Simulation summary

Q: What does HSE06@PBE give for As2CGeSe5 (P3m1, no. 156) (remark: doubtful: the step to a band edge, which was taken from another method's bands, may not hold here)?
A: The calculated Eg is 0.35 eV.

Task: estimate the HSE result for 1T-HfSe2.
Answer: calculated minimum direct energy gap 2.220 eV
In the lab, it shows a smallest direct gap of 2.02 eV (1T, reflectivity).

Task: estimate the GGA-PBE result for BeMg2O3 (Imm2).
Answer: electron effective mass 0.37 m_0

Task: estimate the LDA+U result for fluorite O2Ti.
Answer: shear modulus (VRH average) 106.3 GPa, Hill-averaged Young's modulus 283.1 GPa, energy relative to the P3121 phase -161.9 meV per atom and ν_VRH 0.332
Measurements on O2Ti (rutile, P42/mnm) find a shear modulus of 108.1 GPa (isotropic polycrystalline average) and a Poisson's ratio of 0.28. Measurements on O2Ti (tetragonal) find a Young's modulus of 280 GPa.

Task: estimate the GGA-PBEsol result for InNaO (P4/mmm).
Answer: density of states N(E) averaged over approximately EF ± 0.4 eV 0.222 states/eV per atom

Q: What does GGA-PBE give for ordered Cs0.5K0.5Br (R-3m, no. 166) (at 2 GPa)?
A: The atomic volume is 38.6 A^3/atom.

Task: estimate the SevenNet-0 (machine-learned potential) result for Rb2Sn2O5 (P4/mmm) (+1.2% uniaxial strain along [100]).
Answer: energy relative to the unstrained structure 0.474 meV per atom and σ (uniaxial, tension positive) 0.787 GPa

Q: What does r2SCAN+D3(BJ) give for FeOCl-type BrNZr (+1.6% biaxial strain in the (001) plane)?
A: The longest center-to-vertex distance in the Zr coordination polyhedron is 2.164 Å and the out-of-plane strain ε⊥ for the (001) orientation is -1.385 %.